DFT results

ordered MoS1.5Te0.5 (Imm2), -1.6% [100] uniaxial strain; LDA; calculated lowest direct bandgap 0.762 eV
TiZrCa2O6 (P4/mmm); PBE+U; calculated lowest direct bandgap 2.470 eV
ordered Sc0.5Ga0.5N (R-3m), biaxially strained by +0.5% in the (10-10) plane; GW (G₀W₀@PBE); calculated lowest direct bandgap 3.663 eV
perovskite MgGeO3, biaxially strained by +1% in the (001) plane; PBEsol; calculated lowest direct bandgap 2.982 eV; vs observed: unstrained MgGeO3 (Pbca): optical gap = 5.68 eV (polycrystal, 295 K, diffuse reflectance)
GaTe, two-dimensional (2D) nanosheet, at the lattice parameters of GaSe; PBE; calculated lowest direct bandgap 2.161 eV
NbTaO5 (Pm); HSE06; calculated lowest direct bandgap 3.720 eV
α-Sr3P2O8 (R-3m), -1% uniaxial strain along [11-20]; PBEsol; calculated lowest direct bandgap 5.786 eV
Sc2GaBN4 (Pm), at the lattice parameters of GaAl2BN4; r2SCAN; calculated lowest direct bandgap 3.111 eV
GeSi7 (Cmm2), at 1.5 GPa; GFN1-xTB (tight binding) (remark: doubtful: the gap is so narrow that the bands may be crossed or inverted); calculated lowest direct bandgap 0.283 eV
Al2BN3 (P6_3mc); LDA; calculated lowest direct bandgap 4.784 eV
ordered Ga1.5Al0.5O3 (R3), biaxially strained by -1.5% in the (0001) plane; PBE0@PBE; calculated lowest direct bandgap 5.740 eV; vs observed: Ga1.5Al0.5O3 (alloy, monoclinic beta, C2/m): band gap = 5.15 eV (film, XPS energy loss onset)
GaAlN2 (P3m1), on the lattice of InAlN2; HSEsol; calculated lowest direct bandgap 2.585 eV
SnZrO4 (C2), biaxially strained by +1% in the (001) plane; HSE06@PBE; calculated lowest direct bandgap 4.316 eV
InAlN2 (P3m1); PBEsol; calculated lowest direct bandgap 0.945 eV; vs observed: Al0.5In0.5N (alloy, wurtzite, P63mc): optical gap = 2.56 eV (film, sputtered on sapphire, degenerate n-type 10^20-10^21 cm-3, Burstein-Moss shifted)
Mg2PbSeTe2 (Imm2), +1% [010] uniaxial strain; r2SCAN; calculated lowest direct bandgap 1.929 eV
cubic TiPbO3 (Pm-3m); PBE0; calculated lowest direct bandgap 3.445 eV
InGaSSe, sheet; revPBE; calculated lowest direct bandgap 1.428 eV
Si-I; PBE; calculated lowest direct bandgap 2.558 eV; vs observed: smallest direct gap = 3.4 eV (298 K, at Γ)
ordered W0.5Mo0.5Se2, two-dimensional (2D) nanosheet, uniaxial strain of +2.25% in the sheet plane, transverse to the shortest primitive vector; HSEsol; calculated lowest direct bandgap 1.891 eV
ordered Ge0.25Si0.75C (P3m1), +1.5% [0001] uniaxial strain; GFN1-xTB (tight binding); calculated lowest direct bandgap 3.390 eV
Cd5S2Se2Te (I-4m2), biaxially strained by +0.75% in the (100) plane; r2SCANh; calculated lowest direct bandgap 1.402 eV
PbSbS2Br (C2/m); HSE06@PBE; calculated lowest direct bandgap 2.012 eV
willemite-II Si3N4, +1% [001] uniaxial strain; r2SCAN; calculated lowest direct bandgap 4.806 eV; vs observed: unstrained Si3N4 (cubic spinel, Fd-3m): band gap = 4.8 eV (powder, soft X-ray absorption and emission spectroscopy)
ordered Si0.5Ge0.25Sn0.25 (P3m1), biaxially strained by -1% in the (0001) plane; r2SCANh; calculated lowest direct bandgap 0.377 eV